1. hcp cobalt metal in P6_3/mmc, at 5 GPa: PBEsol magnetic moment 1.56 μB/atom [measured: Co (P63/mmc) at ambient pressure: saturation moment per atom 1.72 μB (extrapolated to 0 K)]
2. FeGa2 in P4/mmm, on the lattice of FeSi2: RPBE magnetic moment 0.17 μB/atom
3. L12 Fe3Ga, +0.75% biaxial strain in the (001) plane: PBEsol magnetic moment 1.72 μB/atom
4. BaCo2Bi2O in P4/mmm: PBEsol magnetic moment 0.55 μB/atom
5. CeRhCd2In3 in P-4m2, +3% biaxial strain in the (100) plane: PBE magnetic moment 0.12 μB/atom
6. MnCo4Ni3 in P-4m2: PBEsol magnetic moment 1.40 μB/atom
7. Bi2RuFeO6 in R3, +1.6% uniaxial strain along [0001], other dimensions held: PBEsol magnetic moment 0.39 μB/atom
8. MnFePd6 in Fm-3m, on the lattice of MnFeNi6: PBE magnetic moment 0.44 μB/atom
9. MnFePt6 in P4/mmm: optB86b-vdW magnetic moment 1.09 μB/atom
10. Mn2HgS3 in Imm2, spins alternating (001) planes: LDA magnetic moment 0.00 μB/atom
11. CuMgS2 in P-6m2: LDA magnetic moment 0.00 μB/atom
12. NiFe in P-6m2, -0.8% uniaxial strain along [1-100]: PBE magnetic moment 1.60 μB/atom [measured: unstrained Fe0.5Ni0.5 (alloy, Fm-3m): saturation moment per atom 1.69 μB (experimental value quoted from Swartzendruber et al.)]
13. Na4CuPdF8 in P-1: r2SCAN magnetic moment 0.07 μB/atom
14. RuNi2Ga in Fm-3m: LAK magnetic moment 0.68 μB/atom
15. Fe3Pt2Co3 in P-4m2: PBE magnetic moment 1.77 μB/atom
16. Fe3In in Pm-3m, on the lattice of Pt3In: PW91 magnetic moment 1.94 μB/atom
17. elemental iron in Im-3m, started as Fmmm: TPSS magnetic moment 2.16 μB/atom [measured: saturation moment per atom 2.2 μB (bcc, 0 K)]
18. CaFe2Si4O12 in C2: PBE+U magnetic moment 0.00 μB/atom
19. Ru3Co in Pmm2: PBE magnetic moment 0.10 μB/atom
20. MgPdMnO4 in Imma: r2SCAN magnetic moment 0.00 μB/atom
21. CrPtS4 in P2/m, +2% biaxial strain in the (100) plane: HSE06 magnetic moment 0.46 μB/atom
22. TiMn2 in P63/mmc, +2.4% biaxial strain in the (0001) plane: PBEsol magnetic moment 0.24 μB/atom
23. Cs4LiFeBr8 in P4/mmm, +1.5% biaxial strain in the (001) plane: PBEsol magnetic moment 0.21 μB/atom
24. Ca2Mn2N in P4/mmm, -0.5% biaxial strain in the (001) plane: r2SCAN+rVV10 magnetic moment 0.00 μB/atom
25. ScBi2FeO6 in R3, -2% biaxial strain in the (0001) plane: PBE+U magnetic moment 0.50 μB/atom
26. CaHgFe4O8 in R3m: PBEsol magnetic moment 0.55 μB/atom
27. HfCrN in Cmmm, +1.12% shear strain between [100] and [001]: PBEsol magnetic moment 0.26 μB/atom
28. WVS2Te2, two-dimensional structure, +3% biaxial strain in its plane: r2SCAN magnetic moment 0.08 μB/atom
29. Ru2Cu in P4/mmm, on the lattice of Al2Cu: PBE magnetic moment 0.00 μB/atom
30. RuNbO4 in Cmmm: LDA (VWN) magnetic moment 0.12 μB/atom
31. Mn2AgAl in P4/mmm, spins ferromagnetic: r2SCAN magnetic moment 1.62 μB/atom
32. manganese nickel nitride in P4/mmm: PBEsol magnetic moment 0.91 μB/atom